Simulation summary

When LiNbO3-type ZnTiO3 (space group R3c, rhombohedral) ((0001) in-plane biaxial strain of +3%) is calculated with DFT-r2SCAN, the length of lattice vector a is 5.235 Å, the c is 13.41 Å, the ρ is 5.048 g cm⁻³, the mean nearest-neighbour (NN) spacing is 1.909 Å, the min. Ti–1NN distance is 1.874 Å and the longest Ti bond length in the first coordination shell is 1.874 Å. In the lab, unstrained ZnTiO3 (R3c) shows a = 5.095, c = 13.718 Å (powder X-ray diffraction). In the lab, unstrained ZnTiO3 (R-3) shows a density of 5.16 g/cm³.

When orthorhombic Nb8Ga (space group Fmmm, orthorhombic) is calculated with SevenNet-l3i5 (machine-learned potential), the bulk modulus B_0 is 165 GPa.

We ran DFT-r2SCAN on orthorhombic Ta3Rh5 (space group Cmmm, orthorhombic) ((001) in-plane biaxial strain of -0.8%) and found that its length of lattice vector a is 7.502 Å, its b-axis lattice constant is 8.055 Å, its c is 4.003 Å, its ρ is 14.52 g cm⁻³, its mean nearest-neighbour (NN) spacing is 2.673 Å and its min. Rh–1NN distance is 2.639 Å.

When B19 MoIr (space group Pmma) is calculated with DFT-PBEsol, the electron-phonon mass enhancement parameter λ is 0.466 and the conduction-electron mean free path at 300 K is 7.805 nm.

We ran MACE-MPA-0 (machine-learned potential) on Sc6O (space group P-31m) and found that its mean atomic volume is 20.7 Å³/atom.

When monoclinic BaSr4N2Se2 (space group C2/m, monoclinic) is calculated with r2SCAN+D3(BJ), the reciprocal of the direction-averaged inverse hole effective mass is 1.401 m0.

We ran mBJ on trigonal Mg3Cd3Se2Te4 (space group P3m1, trigonal) and found that its calculated band gap E_g is 1.98 eV.

We ran DFT-HSE06 on monoclinic NaMg2InSe3S (space group Cm, monoclinic) and found that its ρ is 3.451 g cm⁻³, its mean nearest-neighbour (NN) spacing is 2.545 Å, its length of lattice vector a is 8.772 Å, its b-axis lattice constant is 8.670 Å, its c is 7.196 Å and its β (conventional cell) is 126.8 degrees.